r2SCAN+U run on FeP4O11 (space group P-1) finished: K0 = 31 GPa
r²SCAN run on LaRuSi3 (space group I4mm) finished: K0 = 120 GPa
r2SCAN+rVV10 run on CuLi2Sb (space group F-43m) finished: K0 = 59 GPa
r²SCAN run on Co2La3Sn7 (space group Cmmm) finished: K0 = 71 GPa
r²SCAN run on CrFeP (space group Pnma) finished: K0 = 183 GPa
r²SCAN run on alpha-stannous pyrophosphate finished: K0 = 26 GPa
r2SCAN+rVV10 run on Cd2Cl6Sr (space group P-31m) finished: K0 = 37 GPa
r2SCAN+rVV10 run on half-Heusler PdSnZr finished: K0 = 133 GPa
r²SCAN run on NiS8Ti4 (space group C2/m) finished: K0 = 65 GPa
r²SCAN run on KPZn (space group P63/mmc) finished: K0 = 42 GPa
r²SCAN run on B2FeW2 (space group Immm) finished: K0 = 319 GPa
r²SCAN run on S3Sc4Si (space group Cmmm), spin-unpolarized finished: K0 = 95 GPa
r²SCAN run on In5Pt11 (space group P2/m) finished: K0 = 201 GPa
r2SCAN+U+rVV10 run on Co2(PO4)(OH) (space group Pnnm) finished: K0 = 99 GPa
r²SCAN run on CoO8SbSr4 (space group Cmmm), spin-unpolarized finished: K0 = 132 GPa
r2SCAN+rVV10 run on AcNaS2 (space group I41/amd) finished: K0 = 44 GPa
r²SCAN run on Hf6CoGa2 (space group P-62m) finished: K0 = 127 GPa
PBEsol run on CsCl-type BeTi finished: K0 = 132 GPa
LDA run on rock-salt cerium nitride finished: K0 = 178 GPa; vs experimental value: bulk modulus = 135.2 GPa (powder, angle-dispersive synchrotron XRD in diamond anvil cell)
r²SCAN run on As2Au3Cs3 (space group R-3m) finished: K0 = 20 GPa
r²SCAN run on HfMo2 (space group Fd-3m) finished: K0 = 205 GPa
r²SCAN run on Cu3O4Si (space group Cmme) finished: K0 = 105 GPa
r2SCAN+rVV10 run on Ba2InTaO6 (space group Fm-3m) finished: K0 = 165 GPa
r2SCAN+rVV10 run on BeH5Na3 (space group I4/mcm) finished: K0 = 29 GPa